DFT results

- PbNaO2 (space group P4/mmm): SevenNet-0 (machine-learned potential) G_Hill 47.93 GPa, isotropic Young's modulus in the Voigt–Reuss–Hill (VRH) scheme 119.5 GPa, stiffness matrix element C11 120.3 GPa, stiffness matrix element C12 51.50 GPa, stiffness matrix element C13 29.85 GPa, stiffness matrix element C33 274.1 GPa
- Hf2Ba2N3F3 (space group P4mm): PET-MAD-S 1.6 (machine-learned potential) (remark: doubtful: it relaxed to a cell whose proportions differ from the given one's by over 8%) G_Hill 51.97 GPa, isotropic Young's modulus in the Voigt–Reuss–Hill (VRH) scheme 128.2 GPa, isotropic Poisson ratio (VRH) 0.233, aggregate compressional wave velocity V_P 4.475 km s⁻¹, isotropic aggregate V_S 2.640 km s⁻¹, elastic-constant Debye temperature T_D 343.7 K
- wurtzite cadmium monosulfide (space group P63mc): PBE+rVV10L G_Hill 16.04 GPa, isotropic Young's modulus in the Voigt–Reuss–Hill (VRH) scheme 44.00 GPa, stiffness matrix element C11 79.88 GPa, stiffness matrix element C12 49.21 GPa, stiffness matrix element C13 41.84 GPa [experiment: shear modulus 15 GPa (hexagonal, 293 K, polycrystal average from single-crystal data), Young's modulus 45 GPa, C11 90.7 GPa, C12 52.1 GPa (hexagonal (6mm), single crystal), C13 51 GPa]
- AlRu2Ti (space group Fm-3m), constrained to the TiNi2Al lattice: MACE-MPA-0 (machine-learned potential) G_Hill 148.0 GPa, isotropic Young's modulus in the Voigt–Reuss–Hill (VRH) scheme 389.8 GPa, stiffness matrix element C11 587.2 GPa, stiffness matrix element C12 238.0 GPa, stiffness matrix element C44 132.6 GPa, isotropic Poisson ratio (VRH) 0.317
- AuScSTe (space group Pmm2): PET-OMAD-S (machine-learned potential) G_Hill 29.78 GPa, isotropic Young's modulus in the Voigt–Reuss–Hill (VRH) scheme 73.95 GPa, isotropic Poisson ratio (VRH) 0.241, aggregate compressional wave velocity V_P 3.397 km s⁻¹, isotropic aggregate V_S 1.983 km s⁻¹, elastic-constant Debye temperature T_D 233.7 K
- rock-salt SnSb (space group Fm-3m): PET-OMat-S (machine-learned potential) G_Hill 25.29 GPa, isotropic Young's modulus in the Voigt–Reuss–Hill (VRH) scheme 64.56 GPa, stiffness matrix element C11 123.9 GPa, stiffness matrix element C12 10.25 GPa, stiffness matrix element C44 13.67 GPa, isotropic Poisson ratio (VRH) 0.277
- Ge3C (space group P3m1): GFN1-xTB (tight binding) G_Hill 36.62 GPa, isotropic Young's modulus in the Voigt–Reuss–Hill (VRH) scheme 97.28 GPa, stiffness matrix element C11 136.3 GPa, stiffness matrix element C12 76.15 GPa, stiffness matrix element C13 58.57 GPa, stiffness matrix element C33 196.0 GPa
- Al2AsBi (space group P3m1): DFT (PBE) (remark: doubtful) G_Hill 23.73 GPa, isotropic Young's modulus in the Voigt–Reuss–Hill (VRH) scheme 61.31 GPa, stiffness matrix element C11 80.79 GPa, stiffness matrix element C12 40.83 GPa, stiffness matrix element C13 23.18 GPa, stiffness matrix element C33 105.6 GPa
- SnNbBa2O6 (space group P4/mmm): MACE-MPA-0 (machine-learned potential) G_Hill 74.51 GPa, isotropic Young's modulus in the Voigt–Reuss–Hill (VRH) scheme 181.9 GPa, stiffness matrix element C11 221.6 GPa, stiffness matrix element C12 58.55 GPa, stiffness matrix element C13 52.45 GPa, stiffness matrix element C33 207.1 GPa
- zinc-blende mercury(II) selenide, constrained to the CdSe lattice: MACE-MPA-0 (machine-learned potential) G_Hill 11.62 GPa, isotropic Young's modulus in the Voigt–Reuss–Hill (VRH) scheme 32.02 GPa, stiffness matrix element C11 50.98 GPa, stiffness matrix element C12 40.32 GPa, stiffness matrix element C44 19.43 GPa, isotropic Poisson ratio (VRH) 0.378 [experiment: unstrained HgSe (F-43m): shear modulus 14.8 GPa (isotropic average of measured elastic constants), C12 46.4 GPa (ultrasonic), Poisson's ratio 0.361 (isotropic average of measured elastic constants); unstrained HgSe (zinc blende, F-43m): C11 62.2 GPa (292 K, ultrasound), C44 22.7 GPa (292 K, ultrasound)]
- Hg6SSe5 (space group P3m1): Stillinger-Weber (force field) G_Hill 19.61 GPa, isotropic Young's modulus in the Voigt–Reuss–Hill (VRH) scheme 52.48 GPa, stiffness matrix element C11 81.90 GPa, stiffness matrix element C12 42.42 GPa, stiffness matrix element C13 38.23 GPa, stiffness matrix element C33 85.58 GPa
- Ni7Co2Fe3 (space group Pmm2): MACE-MPA-0 (machine-learned potential) G_Hill 96.82 GPa, isotropic Young's modulus in the Voigt–Reuss–Hill (VRH) scheme 250.1 GPa, isotropic Poisson ratio (VRH) 0.291, aggregate compressional wave velocity V_P 6.182 km s⁻¹, isotropic aggregate V_S 3.354 km s⁻¹, elastic-constant Debye temperature T_D 498.0 K
- Al4TaTi (space group Imma): MACE-MPA-0 (machine-learned potential) G_Hill 73.69 GPa, isotropic Young's modulus in the Voigt–Reuss–Hill (VRH) scheme 188.3 GPa
- Hg2ZnTe3 (space group I-4m2): DFT (PBE) (remark: doubtful) G_Hill 14.34 GPa, isotropic Young's modulus in the Voigt–Reuss–Hill (VRH) scheme 38.20 GPa, stiffness matrix element C11 57.44 GPa, stiffness matrix element C12 24.27 GPa, stiffness matrix element C13 31.65 GPa, stiffness matrix element C33 50.75 GPa
- aluminium antimonide: RPBE+D3 G_Hill 29.86 GPa, isotropic Young's modulus in the Voigt–Reuss–Hill (VRH) scheme 75.39 GPa, stiffness matrix element C11 79.97 GPa, stiffness matrix element C12 39.34 GPa, stiffness matrix element C44 38.66 GPa [experiment: shear modulus 31.1 GPa (zincblende, isotropic polycrystal average), Young's modulus 79.4 GPa (zincblende, isotropic polycrystal average), C11 87.69 GPa (zinc blende, 300 K), C12 44.2 GPa (single crystal, 298 K, adiabatic), C44 40.76 GPa (zinc blende, 300 K)]
- tetragonal rutile tin(IV) oxide: rigid-ion Morse (force field) G_Hill 116.7 GPa, isotropic Young's modulus in the Voigt–Reuss–Hill (VRH) scheme 296.1 GPa, stiffness matrix element C11 302.2 GPa, stiffness matrix element C12 188.1 GPa, stiffness matrix element C13 131.4 GPa, stiffness matrix element C33 421.6 GPa [experiment: shear modulus 98 GPa (polycrystal, ultrasonic), Young's modulus 263 GPa (298 K), C11 262 GPa (single crystal, ultrasonic pulse superposition), C12 177 GPa (single crystal, ultrasonic pulse superposition), C13 156 GPa (single crystal, ultrasonic pulse superposition), C33 449.6 GPa (cassiterite (rutile structure), 298 K)]
- B4N3P (space group P-43m): optB88-vdW G_Hill 261.8 GPa, isotropic Young's modulus in the Voigt–Reuss–Hill (VRH) scheme 597.6 GPa, stiffness matrix element C11 569.3 GPa, stiffness matrix element C12 131.8 GPa, stiffness matrix element C44 295.2 GPa
- GaInSc2O6 (space group R3): MACE-MPA-0 (machine-learned potential) G_Hill 71.56 GPa, isotropic Young's modulus in the Voigt–Reuss–Hill (VRH) scheme 187.8 GPa, stiffness matrix element C11 287.1 GPa, stiffness matrix element C12 141.1 GPa, stiffness matrix element C13 102.8 GPa, stiffness matrix element C33 246.1 GPa
- MnZn6O8 (space group Fm-3m): PET-OMat-S (machine-learned potential) G_Hill 55.55 GPa, isotropic Young's modulus in the Voigt–Reuss–Hill (VRH) scheme 147.9 GPa, stiffness matrix element C11 203.1 GPa, stiffness matrix element C12 117.9 GPa, stiffness matrix element C44 66.37 GPa, isotropic Poisson ratio (VRH) 0.332
- CsCl-type caesium auride: DFT (PBE) G_Hill 7.94 GPa, isotropic Young's modulus in the Voigt–Reuss–Hill (VRH) scheme 19.53 GPa, stiffness matrix element C11 19.69 GPa, stiffness matrix element C12 8.26 GPa, stiffness matrix element C44 9.90 GPa
- In6AlSb2As5 (space group Cm): PET-OMat-S (machine-learned potential) G_Hill 24.51 GPa, isotropic Young's modulus in the Voigt–Reuss–Hill (VRH) scheme 62.37 GPa, isotropic Poisson ratio (VRH) 0.272, empirical Vickers hardness estimate 3.701 GPa, aggregate compressional wave velocity V_P 3.881 km s⁻¹, isotropic aggregate V_S 2.171 km s⁻¹
- In5PAs4 (space group I-4): DFT (PBEsol) (remark: doubtful) G_Hill 24.44 GPa, isotropic Young's modulus in the Voigt–Reuss–Hill (VRH) scheme 64.26 GPa, stiffness matrix element C11 85.07 GPa, stiffness matrix element C12 41.32 GPa, stiffness matrix element C13 46.85 GPa, stiffness matrix element C33 79.72 GPa
- Al2Zr5C3 (space group R-3m): PET-OMAD-S (machine-learned potential) G_Hill 83.34 GPa, isotropic Young's modulus in the Voigt–Reuss–Hill (VRH) scheme 204.2 GPa, stiffness matrix element C11 251.3 GPa, stiffness matrix element C12 75.38 GPa, stiffness matrix element C13 67.64 GPa, stiffness matrix element C33 198.1 GPa
- LiZnP (space group F-43m): rSCAN G_Hill 57.50 GPa, isotropic Young's modulus in the Voigt–Reuss–Hill (VRH) scheme 135.8 GPa, stiffness matrix element C11 140.1 GPa, stiffness matrix element C12 36.19 GPa, stiffness matrix element C44 61.55 GPa
- titanium orthosilicate (space group F-43m): DFT (PBEsol) G_Hill 25.68 GPa, isotropic Young's modulus in the Voigt–Reuss–Hill (VRH) scheme 71.74 GPa, stiffness matrix element C11 138.5 GPa, stiffness matrix element C12 104.6 GPa, stiffness matrix element C44 33.91 GPa
- NiFe5Te6 (space group P-3m1): PET-OMat-S (machine-learned potential) G_Hill 35.80 GPa, isotropic Young's modulus in the Voigt–Reuss–Hill (VRH) scheme 79.98 GPa, stiffness matrix element C11 83.49 GPa, stiffness matrix element C12 3.13 GPa, stiffness matrix element C13 12.82 GPa, stiffness matrix element C33 90.14 GPa
- Bh PtCo (space group P-6m2): MACE-MPA-0 (machine-learned potential) G_Hill 93.84 GPa, isotropic Young's modulus in the Voigt–Reuss–Hill (VRH) scheme 248.0 GPa, stiffness matrix element C11 390.5 GPa, stiffness matrix element C12 191.2 GPa, stiffness matrix element C13 142.4 GPa, stiffness matrix element C33 357.2 GPa [experiment: PtCo (phase not stated): Young's modulus 196.13 GPa (tempered after quenching, partly ordered)]
- Cs4CrPtF12 (space group R-3m): PET-OMat-S (machine-learned potential) G_Hill 5.70 GPa, isotropic Young's modulus in the Voigt–Reuss–Hill (VRH) scheme 15.08 GPa, stiffness matrix element C11 22.40 GPa, stiffness matrix element C12 10.71 GPa, stiffness matrix element C13 10.11 GPa, stiffness matrix element C33 21.81 GPa
- AuPd6Al (space group P4/mmm): SevenNet-0 (machine-learned potential) G_Hill 31.71 GPa, isotropic Young's modulus in the Voigt–Reuss–Hill (VRH) scheme 88.97 GPa, stiffness matrix element C11 170.2 GPa, stiffness matrix element C12 143.6 GPa, stiffness matrix element C13 142.1 GPa, stiffness matrix element C33 176.2 GPa
- CdAs (space group Pbca): PET-OMAD-S (machine-learned potential) G_Hill 18.93 GPa, isotropic Young's modulus in the Voigt–Reuss–Hill (VRH) scheme 51.18 GPa
- CuAu-I ordered GaInAs2 (space group P-4m2): PET-OMat-S (machine-learned potential) G_Hill 28.92 GPa, isotropic Young's modulus in the Voigt–Reuss–Hill (VRH) scheme 73.15 GPa, stiffness matrix element C11 96.83 GPa, stiffness matrix element C12 20.14 GPa, stiffness matrix element C13 38.07 GPa, stiffness matrix element C33 79.62 GPa
- Cr2SeTe (space group Amm2): MACE-MPA-0 (machine-learned potential) G_Hill 20.29 GPa, isotropic Young's modulus in the Voigt–Reuss–Hill (VRH) scheme 53.88 GPa